Calculated properties

When AlGaAs2 in Pmn2_1 is calculated with DFT (r2SCAN), the calculated band gap is 1.38 eV.

We ran DFT (PBE) on Zr4Hf2C3N3(100) surface in C2/m (t_film = 14.7 Å) and found that its calculated band gap is 0.00 eV.

We ran DFT (LDA) on theta-Al2O3(110) surface (t_film = 11.3 Å) and found that its calculated band gap is 2.67 eV. Experiment gives bulk Al2O3 (θ, C2/m) a band gap of 7.4 eV.

When a two-dimensional crystal of WSTe is calculated with HSE06@PBE, the calculated band gap is 1.78 eV.

When the (010) surface of RhPbBi in Ima2 (13.4 Å film) is calculated with DFT (PBEsol), the calculated band gap is 0.00 eV.

We ran PW91 on beta-SbO2(001) surface (t_film = 6.5 Å) and found that its calculated band gap is 0.00 eV. Experimentally, bulk SbO2 (Pna21) has a band gap of 3.26 eV (powder, UV-vis absorption at room temperature).

When a two-dimensional crystal of FeSe in P4/nmm (N = 2 layers) is calculated with DFT (r2SCAN) (remark: doubtful), the calculated band gap is 0.00 eV.

When AlGaN2 in Pmn2_1 is calculated with HSE06@PBE, the calculated band gap is 4.05 eV.

When Ag2Li2Cl3Br(11-20) surface in R3m (t_film = 7.6 Å) is calculated with revPBE+D3(BJ), the calculated band gap is 2.93 eV.

When In2Si2O7 in C2/m is calculated with mBJ, the calculated band gap is 4.81 eV.

We ran DFT (PBE) on PbSn2Ge8Si3 in Cm and found that its calculated band gap is 0.00 eV.

We ran rSCAN on zincblende GaP(110) surface (t_film = 5.8 Å) and found that its calculated band gap is 0.71 eV. Measurements on bulk GaP (cubic, F-43m) find a band gap of 2.26 eV (300 K).

When Ni2Ge(10-10) surface in P6_3/mmc (t_film = 10.5 Å) is calculated with DFT (PBE), the calculated band gap is 0.00 eV.

We ran hybrid DFT (HSE06) on PdK2As2(100) surface in Cmcm (t_film = 13.2 Å) and found that its calculated band gap is 1.06 eV.

We ran rev-vdW-DF2 on a two-dimensional crystal of Sn2Ge2SeTe3 in Pm (N = 2 layers) (remark: doubtful: the gap is so narrow that the bands may be crossed or inverted) and found that its calculated band gap is 0.09 eV.

When α-Ga2O3 in R-3c is calculated with HSE06@PBE, the calculated band gap is 4.45 eV. Measurements on it find a band gap of 5.1 eV (α, corundum).